Calculated properties

According to DFT-LDA, AuCuNiSn (Pmn21) (+1% uniaxial strain along [001], other dimensions held) has a calculated band-gap energy of 0.0 eV. At the PBEsol0 level, cubic BaTiO3 (Pm-3m) shows a calculated band-gap energy of 3.8 eV. Experiment gives it a band gap of 3.41 eV (thermal gap from high-temperature equilibrium conductivity (above 600 C), conductivity minimum vs PO2). At the DFT-LDA level, cubic RbNiF3 (Pm-3m) shows a calculated band-gap energy of 0.8 eV. At the DFT (PBEsol) level, Fe1 Mn2 Ni1 (P4/mmm) (-2.25% biaxial strain in the (100) plane, other dimensions held) shows a calculated band-gap energy of 0.0 eV. At the DFT-LDA level, rock-salt NaF (Fm-3m) shows a calculated band-gap energy of 6.5 eV. As measured, it has an optical gap of 10.71 eV. According to DFT (PBEsol), Rh1 Y2 Zn1 (P4/mmm) (+3% biaxial strain in the (001) plane) has a calculated band-gap energy of 0.0 eV. According to DFT (PBEsol), Co2 Cu1 Sn1 (F-43m) (at 1.5 GPa) has a calculated band-gap energy of 0.0 eV. According to GW (G0W0 from PBE), rock-salt SrTe (Fm-3m) (-2.4% biaxial strain in the (111) plane) has a calculated band-gap energy of 2.5 eV. As measured, unstrained SrTe (Fm-3m) has a smallest direct gap of 3.6 eV (optical spectroscopy). According to HSE06 hybrid DFT, Cl6 Ni1 Rb2 Zn1 (P-3m1) has a calculated band-gap energy of 4.3 eV. According to DFT (PBE), ZrTiGe2Si2 (P2) (-0.5% biaxial strain in the (001) plane) has a calculated band-gap energy of 0.0 eV. At the GFN1-xTB (tight binding) level, O8 Ti3 Zr1 (C222) (+2.4% biaxial strain in the (100) plane) shows a calculated band-gap energy of 1.7 eV. According to WC, Li2AgHF2 (P-3m1) has a calculated band-gap energy of 0.0 eV. At the HSE06@PBE level, Ge1 O4 Zr1 (Pmmn) shows a calculated band-gap energy of 2.8 eV. According to r2SCAN meta-GGA, Mo1 O6 Se1 (P4/mmm) (at 2.5 GPa) has a calculated band-gap energy of 0.0 eV. According to r2SCAN meta-GGA, Cd1 Mg3 O4 (Pm-3m) (-2% biaxial strain in the (001) plane) has a calculated band-gap energy of 1.7 eV. According to GW (G0W0 from PBE), cubic perovskite KNbO3 has a calculated band-gap energy of 2.5 eV. At the HSE06@PBE level, As2 Cd1 Ge1 Rb1 (P-1) shows a calculated band-gap energy of 1.2 eV. At the LAK level, La1 Ru3 Si2 (P6/mmm) (-1.6% biaxial strain in the (0001) plane) shows a calculated band-gap energy of 0.0 eV. As measured, unstrained La1 Ru3 Si2 (phase not stated) has a band gap of 0 eV (a metal, no gap). At the HSE06@PBE level, sphalerite (ZnS) (-1.5% biaxial strain in the (001) plane) shows a calculated band-gap energy of 3.4 eV. Experiment gives unstrained ZnS (sphalerite, F-43m) a band gap of 3.6 eV. According to WC, rutile GeO2 (P4_2/mnm) (+0.8% uniaxial strain along [100]) has a calculated band-gap energy of 1.5 eV. In experiments on unstrained GeO2 (rutile, P42/mnm), the band gap is 4.6 eV (single crystal, spectroscopic ellipsometry). According to r2SCAN meta-GGA, Sr2Zn3As2O2 (I4/mmm) has a calculated band-gap energy of 1.1 eV. According to GW (G0W0 from PBE), S1 Te1 W1 (P6_3mc) has a calculated band-gap energy of 0.9 eV. At the r²SCAN+rVV10 level, Mo1 O9 W2 (Cmmm) (+3% uniaxial strain along [001]) shows a calculated band-gap energy of 0.5 eV. At the HSE06@PBE level, α-SnCN2H5I3 (Amm2) (+1.5% uniaxial strain along [010]) shows a calculated band-gap energy of 1.2 eV.